Computed values

Formula & Symmetry & System & Method & Remark & Result & experiment \\
\hline
Ta2NbVO10 & Amm2 & neutral Nb-on-Ta antisite (site 1 of 2), 28-atom cell & RS-DDH & - & computed maximum bandgap in the neighbourhood of the Fermi energy 4.112 eV; computed HOMO-LUMO gap 4.112 eV & - \\
monoclinic BaSrGeS4 & P21/m, no. 11 & - & r²SCAN & - & computed maximum bandgap in the neighbourhood of the Fermi energy 2.962 eV; computed HOMO-LUMO gap 2.962 eV & - \\
Rb2LaBiSe4 & P2/m & neutral Rb-on-La antisite, 32-atom cell & HSE & - & computed maximum bandgap in the neighbourhood of the Fermi energy 1.971 eV; computed HOMO-LUMO gap 0.000 eV; maximum spin magnetic moment on a single atom 0.125 Bohr magnetons & - \\
Y3Sc4N7 & Imm2 & - & HSE & - & computed maximum bandgap in the neighbourhood of the Fermi energy 0.987 eV; computed HOMO-LUMO gap 0.987 eV & - \\
rhombohedral Ga7N3As4 & R3, no. 146 & - & AM05 & - & computed maximum bandgap in the neighbourhood of the Fermi energy 0.458 eV; computed HOMO-LUMO gap 0.458 eV & - \\
montroydite (HgO) & Pnma & S substituting for O, 1 in 16 & M08-HX & - & computed maximum bandgap in the neighbourhood of the Fermi energy 4.758 eV; computed HOMO-LUMO gap 4.758 eV & undoped HgO (Pnma): band gap 2.15 eV (300 K) \\
monoclinic Rb2Ag2ZrSe2Te2 & C2, no. 5 & neutral selenium on the silver site (site 2 of 2), periodic cell with 36 atoms & HSE & - & computed maximum bandgap in the neighbourhood of the Fermi energy 1.433 eV; computed HOMO-LUMO gap 0.443 eV; net spin magnetic moment per cell 1 Bohr magnetons; maximum spin magnetic moment on a single atom 0.155 Bohr magnetons & - \\
orthorhombic PbTi2SnO6 & Amm2, no. 38 & neutral native tin interstitial, periodic cell with 30 atoms & r²SCAN & - & computed maximum bandgap in the neighbourhood of the Fermi energy 0.704 eV; computed HOMO-LUMO gap 0.294 eV & - \\
tetragonal RbCl2F & P4/mmm, no. 123 & neutral fluorine vacancy, periodic cell with 32 atoms & DFT-LDA & doubtful & computed maximum bandgap in the neighbourhood of the Fermi energy 1.261 eV & - \\
rhombohedral AgNCO & R-3, no. 148 & substitutional indium impurity at the silver site, 1/6 substitution & DSH & - & computed maximum bandgap in the neighbourhood of the Fermi energy 5.286 eV; computed HOMO-LUMO gap 5.286 eV & - \\
monoclinic CdHg3Zn2Te6 & Pm, no. 6 & neutral zinc vacancy (site 1 of 2), periodic cell with 24 atoms & HSE & doubtful: the run may have ended in a false, metastable or unconverged electronic or spin state & computed maximum bandgap in the neighbourhood of the Fermi energy 0.798 eV; computed HOMO-LUMO gap 0.000 eV & - \\
tetragonal MgTa2O6 & P42/mnm, no. 136 & - & HLE16 & - & computed maximum bandgap in the neighbourhood of the Fermi energy 2.764 eV; computed HOMO-LUMO gap 2.764 eV & optical gap 4.28 eV (at an unstated temperature, from the absorption edge in transmission, on a single crystal) \\
GaAl5N5P & R3 & B substituting for Al (site 1 of 3), 1 in 10 & HSE & - & computed maximum bandgap in the neighbourhood of the Fermi energy 3.364 eV; computed HOMO-LUMO gap 3.364 eV & - \\
cubic TiSiO4 & F-43m, no. 216 & substitutional hafnium impurity at the titanium site, doped with 25% hafnium & HSE & - & computed maximum bandgap in the neighbourhood of the Fermi energy 5.919 eV; computed HOMO-LUMO gap 5.919 eV & - \\
CsLi2H3O3 & P21/m & K substituting for Cs, 1 in 4 & HSE & - & computed maximum bandgap in the neighbourhood of the Fermi energy 6.016 eV; computed HOMO-LUMO gap 6.016 eV & - \\
orthorhombic Ca2AsH & Cmcm, no. 63 & neutral hydrogen vacancy, periodic cell with 32 atoms & DD-RSH-CAM & - & computed maximum bandgap in the neighbourhood of the Fermi energy 0.964 eV; computed HOMO-LUMO gap 0.964 eV; net spin magnetic moment per cell 1 Bohr magnetons; maximum spin magnetic moment on a single atom 0.033 Bohr magnetons & - \\
triclinic Mg4Sc4Sn4PN11 & P1, no. 1 & close dopant pair & r²SCAN & doubtful: the cells may differ in a second way, such as a distortion that only some of them made, so their differences needn't come from the stated change & computed maximum bandgap in the neighbourhood of the Fermi energy 1.937 eV; computed HOMO-LUMO gap 1.937 eV & - \\
tetragonal LiCd2GaS4 & I-42m, no. 121 & neutral gallium vacancy, periodic cell with 32 atoms & r2SCANh & - & computed maximum bandgap in the neighbourhood of the Fermi energy 1.753 eV; computed HOMO-LUMO gap 0.923 eV; net spin magnetic moment per cell 3 Bohr magnetons; maximum spin magnetic moment on a single atom 0.415 Bohr magnetons & - \\
CuAlTe2 & I-42d & Ag substituting for Cu, 1 in 8 & HSE & - & computed maximum bandgap in the neighbourhood of the Fermi energy 2.136 eV; computed HOMO-LUMO gap 2.136 eV & undoped CuAlTe2 (chalcopyrite, I-42d): band gap 2.06 eV (300 K) \\
orthorhombic Cs2Li3GaO4 & Ibam, no. 72 & substitutional sodium impurity at the lithium site (site 2 of 2), 1/12 substitution & RS-DDH & - & computed maximum bandgap in the neighbourhood of the Fermi energy 6.587 eV; computed HOMO-LUMO gap 6.587 eV & - \\
tetragonal MgCd4O5 & I-4, no. 82 & substitutional nitrogen impurity at the oxygen site (next to 4 Cd), 1/20 substitution & HSE & - & computed maximum bandgap in the neighbourhood of the Fermi energy 1.156 eV; computed HOMO-LUMO gap 1.156 eV; net spin magnetic moment per cell 1 Bohr magnetons; maximum spin magnetic moment on a single atom 0.515 Bohr magnetons & - \\
tetragonal InGa3N4 & P-4m2, no. 115 & - & r²SCAN & - & computed maximum bandgap in the neighbourhood of the Fermi energy 1.242 eV; computed HOMO-LUMO gap 1.242 eV & InGa3N4 (alloy, P63mc): band gap 2.55 eV (film, 105 nm, 295 K, optical transmission) \\
InAsO4 & Cmcm & neutral O vacancy (3-fold site), 36-atom cell & HSE & - & computed maximum bandgap in the neighbourhood of the Fermi energy 2.941 eV; computed HOMO-LUMO gap 2.941 eV & - \\
cubic HfFe2Ge & Fm-3m, no. 225 & - & r²SCAN & - & computed maximum bandgap in the neighbourhood of the Fermi energy 0.500 eV; computed HOMO-LUMO gap 0.500 eV & - \\